compound	symmetry	case	theory	remark	result	expt.
TiPt8	I4/mmm	Li_Pt (next to 11 Pt and 1 Ti), 6.25% Li	r2SCAN	-	average DOS within approximately ±0.4 eV of the Fermi level 0.695 states/eV per atom	-
Mg2ScNbO6	R3	-	DD-r2SCANH	-	calculated maximum gap around the Fermi energy 6.507 eV; calculated energy of the lowest unoccupied state relative to the highest occupied state 6.507 eV	-
CaAu7	Fm-3m	Ca_Au^0 (next to 10 Au and 2 Ca), 32-atom cell, Ca-rich	optB88-vdW	doubtful: it includes the strain energy of another functional's geometry	formation energy E_f -1.49 eV	-
La2Hf2O5Se2	I4/mmm	(101) surface, 8.0 Å film	r2SCAN+rVV10	-	ionization potential (IP) 4.24 eV	-
Co4Ag4Cu3Ru	Cm	-	r2SCAN	-	average nearest-neighbor distance around Cu (CN = 11) 2.638 angstrom; average nearest-neighbor distance around Ru (CN = 11) 2.679 angstrom	-
V4Cr	R-3m	(10-11) surface, 10.3 Å film	HSE06	-	average DOS within approximately ±0.2 eV of the Fermi level 0.750 states/eV per atom	-
MoNiCu	P-6m2	(11-20) surface, 4.1 Å film	EAM (force field)	-	surface formation energy 1.59 J m⁻²	-
HgZn2Te3	I-4m2	(100) surface, 4.4 Å film	MS1	doubtful: it includes the strain energy of another functional's geometry	surface formation energy 0.17 J m⁻²	-
ScHfPd4Si2	Amm2	-	r2SCAN	-	length of lattice vector a 6.980 angstrom; b-axis lattice constant 3.731 angstrom; unit cell dimension c 9.733 angstrom	-
SrHI	-	Se_I in a sheet, 1 in 8	r2SCAN+rVV10	doubtful	ionization potential (IP) 6.56 eV	-
Nb6Ta4MoTi	Imm2	-	r2SCAN	-	V/N 17.7 Å³/atom	-
RbCuTe3	C2/c	Cd_Cu, 1 in 6	r2SCAN	-	ΔE_sub -0.51 eV	-
Tl2Te3	C2/c	(010) surface, 9.7 Å film	HSE06	-	calculated smallest direct gap 1.334 eV	bulk Tl2Te3 (C2/c): band gap = 0.68 eV
Ge5Si2C	Pm	neutral F interstitial, 32-atom cell	r2SCAN+rVV10+SOC	-	average DOS within approximately ±0.4 eV of the Fermi level 0.127 states/eV per atom	-
Cd2Sn2As3Sb	C2	P_As (site 1 of 2), 1 in 12	HSE06	doubtful: it includes the strain energy of another functional's geometry	ΔE_sub 0.08 eV	-
Co5Al6	C2/m	Cd_Al (12-fold site), 1 in 18	r2SCAN	-	length of lattice vector a 6.883 angstrom; b-axis lattice constant 12.09 angstrom; unit cell dimension c 4.004 angstrom; doped-site bond distance d_avg, averaged over the 12 nearest neighbours 2.696 angstrom; atomic volume change ΔΩ/Ω_0 1.527 %	-
Ba3Pt7Sn2	C2/m	-	PBEsol	-	average DOS within approximately ±0.4 eV of the Fermi level 0.403 states/eV per atom	-
Sc2VRh5B2	P4/mbm	Rh_V^0, 40-atom cell	HSE06	-	average DOS within approximately ±0.4 eV of the Fermi level 0.254 states/eV per atom; spin polarisation in the vicinity of the Fermi level 16.43 %; M_tot per cell 5.862 μ_B; maximum local spin moment 1.718 μ_B	-
Ag5Pb2O6	P-31m	O_i^0, 39-atom cell	PBEsol	-	average DOS within approximately ±0.4 eV of the Fermi level 0.223 states/eV per atom	-
HfGeO4	I4_1/a	H_O, 1 in 16	HSE06	-	ΔE_sub 5.38 eV	-
kesterite Cu2ZnGeS4	I-4	Co_Ge, 1 in 5	r2SCAN	-	length of lattice vector a 5.294 angstrom; unit cell dimension c 10.52 angstrom; doped-site bond distance d_avg, averaged over the 4 nearest neighbours 2.231 angstrom; atomic volume change ΔΩ/Ω_0 -0.558 %	-
SrAuAs	P-6m2	(11-20) surface, 8.9 Å film	WC	-	ionization potential (IP) 3.44 eV	-
TiCoPtGa	R3m	Va_Ga^0, 32-atom cell, from the pure elements	SevenNet-l3i5 (machine-learned potential)	-	formation energy E_f 1.30 eV	-
Ta2Ru3Co3	P4mm	Va_Ru^0 (next to 4 Co, 4 Ru and 4 Ta), 32-atom cell, from the pure elements	HSE06	doubtful: it includes the strain energy of another functional's geometry	formation energy E_f 2.77 eV	-